DFT results

- Ca₂AuMg (space group P4/mmm, no. 123): BLYP lowest optical phonon at the zone centre (negative if imaginary) 36.63 cm⁻¹
- Ti3RuZn2 (space group P4/mmm): WC density of states within about 0.4 eV of the Fermi level 0.622 states/eV per atom
- Li₂MgCdBiSb (space group Pmm2, no. 25), +5.4% shear strain between [001] and [100]: PBEsol (remark: without LO-TO splitting) highest zone-center phonon 310 cm⁻¹
- InGaAl₂Sb₂As₂ (space group Cm, no. 8): PBEsol formation energy -0.20 eV per atom
- Sr₂AlNbO₆ (space group I4/m, no. 87), -1.2% uniaxial strain along [110]: PBEsol static dielectric constant 26.0; vs experiment: unstrained Sr2AlNbO6 (Fm-3m): static permittivity = 18.7 (polycrystal, 90 K, capacitance bridge)
- InGaSe₂ (space group R3m, no. 160): HSE06+D3(BJ) (remark: without LO-TO splitting) highest zone-center phonon 306 cm⁻¹
- IrSF (space group P3m1, no. 156), at 2 GPa: r2SCAN+D3(BJ) lowest optical phonon at the zone centre (negative if imaginary) 258.6 cm⁻¹
- CdHgS₂ (space group R3m, no. 160), at 1.5 GPa: HSE06 (remark: without LO-TO splitting) highest zone-center phonon 304 cm⁻¹
- LiZrRuBi (space group F-43m): PBEsol on HSE06 bands + spin-orbit coupling electron mobility at 300 K (mean over directions) 156.9 cm²/(V s), hole mobility at 300 K (mean over directions) 114.8 cm²/(V s)
- TiPtNiAl (space group F4̄3m, no. 216): r2SCAN formation energy -0.84 eV per atom
- AgAlSiSe₄ (space group I4̄, no. 82), +1% uniaxial strain along [001]: HISS computed smallest direct gap 3.709 eV
- PdNi2AgSn2 (space group Cmmm), +1.6% biaxial strain in the (100) plane: r2SCAN volume 18.1 Å³ per atom